Simulation summary

1. scandium aluminum nitride ScAl3N4 [P3m1]: SevenNet-0 (machine-learned potential) volume per atom 11.5 Å3/atom
2. titanium silicide TiSi [Cmmm], (001) biaxial strain, ε = +2%: PBE volume per atom 14.9 Å3/atom
3. h-BN [P63/mmc]: LDA volume per atom 8.8 Å3/atom [measured: volume = 9.04 Å³/atom (diffraction)]
4. magnesium zinc oxide Mg2ZnO3 [P-3m1]: PBE volume per atom 9.9 Å3/atom
5. Sn5GeSi4 [R3m], +1% biaxial strain in the (11-20) plane: PBEsol volume per atom 27.4 Å3/atom
6. KSbCrO4 [R-3]: PBE+U volume per atom 17.0 Å3/atom
7. fcc Sn: PBEsol (remark: doubtful) volume per atom 26.6 Å3/atom [measured: Sn (I41/amd): volume = 27.05 Å³/atom (diffraction)]
8. Ti4Si3Ge [P2/m], (100) biaxial strain, ε = +2%: PBE volume per atom 15.3 Å3/atom
9. intermetallic DyZnTl [P63/mmc]: MACE-MPA-0 (machine-learned potential) volume per atom 22.8 Å3/atom
10. orthorhombic tridymite (SiO2) [C2221], (001) biaxial strain, ε = -1%: PBE volume per atom 15.4 Å3/atom [measured: unstrained SiO2 (C2221): volume = 15.08 Å³/atom (diffraction)]
11. TiSSe [P3m1]: PBE+D3(BJ) volume per atom 19.3 Å3/atom
12. hafnium zirconium oxide Hf2Zr3O10 [R-3m], (11-20) biaxial strain, ε = +1.5%: PBE volume per atom 11.2 Å3/atom